rock-salt lithium chloride, -2% biaxial strain in the (110) plane; PBE0; computed energy gap 8.8 eV [experiment: unstrained LiCl (NaCl structure, Fm-3m): band gap = 9.4 eV]
anti-CdI2-type dititanium monoxide (P-3m1), -1.5% biaxial strain in the (0001) plane; GFN1-xTB (tight binding); average DOS within approximately ±0.2 eV of the Fermi level 2.019 states/eV per atom; mean Fermi speed 0.788 10⁵ m/s; E_strain 5.027 meV/atom; mean in-plane stress σ∥ (positive = tensile) -4.370 GPa
hexagonal ordered Ge1.5Si1.5N4 (P-6); PBEsol; electron effective mass 0.36 m_e
hexagonal ScFe5 (P6/mmm); MACE-MPA-0 (machine-learned potential) (remark: without LO-TO splitting); ω_max(Γ) 264 cm-1
Ce2YO3 (P-3m1); PBE (remark: doubtful); average DOS within approximately ±0.2 eV of the Fermi level 1.310 states/eV per atom
orthorhombic ordered AlP0.25As0.75 (Amm2), +5.4% shear strain between [001] and [010]; PBEsol; E_strain 10.79 meV/atom; shear stress 2.873 GPa
rhombohedral La2ScAlO6 (R-3); rSCAN; E_f -3.8 eV per atom
alpha-BeI2 (Ibam); r2SCAN+D3(BJ); average volume per atom 34 Å^3/atom [experiment: volume = 34.29 Å³/atom (diffraction)]
cubic BaTaSbO6 (F-43m); PBE; E_f -2.3 eV per atom
tetragonal ordered Ba0.5Sr0.5ZrO3 (P4/mmm); WC (remark: doubtful: it includes the strain energy of another functional's geometry); E_f -3.4 eV per atom
monoclinic AuCu3Sn4 (C2/m), +1.6% biaxial strain in the (001) plane; PBEsol; computed energy gap 0.0 eV
monoclinic SrFeNiO4 (Cm); PBE+U; average volume per atom 14 Å^3/atom